| Crystal | Symmetry | Case | Theory | Remark | Result | measured |
|---|---|---|---|---|---|---|
| lead chloride (PbCl$_2$) | #136 | fixed CaCl$_2$ cell | r2SCAN | - | electron band mass 0.55 m0 | - |
| CdGe$_2$HfO$_5$ | #156 | fixed ZnGe$_2$HfO$_5$ cell | rVV10 | - | mean nearest-neighbour distance 2.101 Å; ⟨d⟩ from the Cd site to its 3 NNs 2.089 Å | - |
| CdZnSeTe | #160 | - | PBE | - | ΔE$_f$ -0.38 eV per atom | - |
| HfZrS4 | P2/m | - | PBE+D3(BJ) | doubtful | static k value 34.4 | - |
| wurtzite GaP | - | -1.5% equibiaxial strain in (0001), other strain components zero | GW (G0W0@PBE) | - | calculated energy band gap 2.06 eV | GaP (wurtzite, P63mc): band gap = 2.13 eV (nanostructure, 4 K) |
| Sc3Ti2N3O4 | I-4m2 | - | PBEsol | - | ΔE$_f$ -2.30 eV per atom | - |
| Hf$_2$N$_2$O | #9 | - | r2SCAN | - | calculated density 10.72 g cm⁻³; mean nearest-neighbour distance 2.046 Å; a-axis length 9.321 Å; b-axis lattice constant 5.488 Å; c lattice constant 5.814 Å; angle between the a and c axes of the conventional cell 123.3 deg | - |
| SiGe | #51 | -0.5% equibiaxial strain in (001) | GFN1-xTB (tight binding) | without LO-TO splitting | ω$_{max}$(Γ) 437 cm⁻¹ | Si0.5Ge0.5 (diamond-type random alloy, Fd-3m): highest zone-centre phonon = 490 cm⁻¹ (film, 300 K, Raman scattering) |
| Mo2NbN3 | P-6 | - | SevenNet-0 (machine-learned potential) | - | V/N 11.2 Å³ per atom | - |
| chromium gallium phosphide (Cr$_3$GaP) | #221 | - | LDA | - | lowest optical phonon frequency at Γ (imaginary shown as negative) -65.90 cm⁻¹ | - |
| sodium lithium selenide (Na$_5$LiSe$_6$) | #189 | [001] axis strained uniaxially by +0.8% | PBEsol | - | V/N 24.5 Å³ per atom | - |
| cadmium zinc oxide (CdZn$_3$O$_4$) | #6 | -1.5% equibiaxial strain in (001) | PBE | - | largest Cd–ligand distance in the first coordination shell 2.234 Å; ε$_{zz}$ (z normal to the (001) plane) 1.694 % | - |